formula & space group & case & theory & remark & highest-frequency Γ mode without LO–TO splitting [cm-1] & experimental value \\
\hline
Sn5S2Se3 & I4/mmm & - & r2SCAN & without LO-TO splitting & 183 & - \\
Sc2C (discandium carbide) & P-3m1, #164 & - & LDA & without LO-TO splitting & 487 & - \\
orthorhombic lanthanum tantalate & - & -1% [010] uniaxial strain & PBEsol & without LO-TO splitting & 816 & unstrained LaTaO4 (P21/c): highest zone-centre phonon = 832 cm⁻¹ (polycrystal, 97.5% dense, infrared reflectivity fit) \\
Ba3 Si5 & P-62m, #189 & - & PET-OMAD-S (machine-learned potential) & without LO-TO splitting & 423 & - \\
TeS2 & C2 & +6.75% shear strain between [001] and [010] & rVV10 & doubtful: it relaxed to a cell whose proportions differ from the given one's by over 8%; without LO-TO splitting & 360 & - \\
Ga2 Pd1 & I4/mcm, #140 & - & r2SCAN & without LO-TO splitting & 236 & - \\
Cd4 Mo1 & Im-3m, #229 & same cell size and shape as MoIn4 & HISS & doubtful; without LO-TO splitting & 258 & - \\
Y2NBi & P4/nmm & - & PET-MAD-S 1.6 (machine-learned potential) & without LO-TO splitting & 501 & - \\
Li4Be4AsP3 & Imm2 & - & PET-MAD-S 1.6 (machine-learned potential) & without LO-TO splitting & 709 & - \\
C4 Mo1 Ti4 W1 & Pm, #6 & - & PBEsol & without LO-TO splitting & 709 & - \\
hexagonal molybdenum phosphide & - & (11-20) in-plane biaxial strain of +3%, no out-of-plane cell relaxation & HSE06 & without LO-TO splitting & 389 & unstrained MoP (P-6m2): highest zone-centre phonon = 409 cm⁻¹ (single crystal, Raman at room temperature) \\
Ge1 Hf1 Ir1 Li1 & F-43m, #216 & +4.5% [001]/[110] shear strain & PBEsol & without LO-TO splitting & 429 & - \\